DFT results

r2SCAN gives monoclinic K5Ni2O6 (space group Cm) a density ρ of 2.89 g/cc, an energy relative to competing phases of 21 meV per atom and an atomisation energy per atom of 3.67 eV atom⁻¹. r2SCAN+rVV10 gives triclinic (H3O)K3(HSO4)4 (space group P1) a magnetic moment of 0.0 μB/atom. HSE06 predicts that tetragonal MgMn4Se5 (space group I-4) has a theoretical smallest valence-to-conduction band separation at the same k-point of 3.28 eV and a density ρ of 4.09 g/cc. r2SCAN predicts that rhombohedral NiGaV3Se8 (space group R3m) (remark: the magnetic order is undecided) has a magnetic moment of 0.0 μB/atom. r2SCAN+rVV10 predicts that triclinic Nb2V2O7F5 (space group P1) has a density ρ of 3.02 g/cc, an energy relative to competing phases of 63 meV per atom and an atomisation energy per atom of 5.91 eV atom⁻¹. PBE gives tetragonal NpAsTe (space group P4/nmm) an E_form of -0.7 eV atom⁻¹. r2SCAN gives tetragonal TiFeCoSn (space group P4/nmm) a magnetic moment of 0.0 μB/atom. PBE gives monoclinic Cs2NaMn3F12 (space group C2/m) a magnetic moment of 0.7 μB/atom. r2SCAN+rVV10 predicts that tetragonal KAu2As (space group I4_1/amd) has a magnetic moment of 0.0 μB/atom. r2SCAN+rVV10 predicts that monoclinic Cs2NaVTe4 (space group C2) has a mean atomic volume of 42 Å3/atom. r2SCAN+U gives monoclinic LiMn4O8 (space group Pm) a mean atomic volume of 10 Å3/atom. Measurements on LiMn4O8 (P213) find a volume of 10.42 Å³/atom (293 K, diffraction). PBE gives rhombohedral WN (space group R-3m) an E_form of 0.0 eV atom⁻¹. When WN (phase not stated) is measured, the formation enthalpy is -24 kJ/mol.